Calculated properties

optB88-vdW run on cubic Hf4O (Pm-3m) finished: DOS near E_F (about ±0.4 eV) = 0.751 states/eV per atom
r2SCAN+SOC run on monoclinic CaZn3Ge2 (C2/m), (110) surface, thickness t = 7.8 Å (remark: doubtful: it includes the strain energy of another functional's geometry) finished: surface energy σ = 0.75 J/m2
LDA run on orthorhombic Cu3AsS2Se2 (Fmm2), W-for-As substitution (W_As), 1/4 substitution (remark: doubtful: it includes the strain energy of another functional's geometry) finished: substitutional energy = -0.31 eV
LDA run on scheelite-type calcium molybdenum oxide (I4_1/a) (remark: doubtful: it includes the strain energy of another functional's geometry) finished: formation enthalpy = -2.76 eV atom⁻¹; vs experiment: formation enthalpy -1546 kJ/mol (298 K, Kubaschewski's thermochemical tables)
HSE run on hexagonal Au3Ag (P6_3/mmc), (0001) surface, thickness t = 7.2 Å finished: computed VBM–CBM gap = 0.00 eV
vdW-DF-cx run on 2H delafossite YCuO2, Cd-for-Cu substitution (Cd_Cu), 1/8 substitution finished: total spin magnetic moment of the cell = 0.938 μB, largest local magnetic moment (spin contribution) = 0.320 μB
r²SCAN run on tetragonal Sc3AuIn2 (P4/mmm) finished: formation enthalpy = -0.65 eV atom⁻¹
r²SCAN run on Heusler HfNi2Sn, (110) surface, thickness t = 11.0 Å finished: DOS near E_F (about ±0.2 eV) = 0.686 states/eV per atom
GGA-PBEsol run on orthorhombic Zr8Cr2FePt (C222) (remark: doubtful) finished: largest local magnetic moment (spin contribution) = 1.248 μB
PET-OMAD-S (machine-learned potential) run on rhombohedral Pb4SSeTe2 (R-3m), As-for-Se substitution (As_Se), 1/4 substitution finished: substitutional energy = 1.21 eV
HISS+SOC run on trigonal TaMoAs2 (P-3m1), (10-10) surface, thickness t = 5.7 Å finished: vacuum work function = 4.83 eV
r²SCAN run on tetragonal CdZnPb2As4 (I-4) finished: cell volume per atom = 28.3 A^3/atom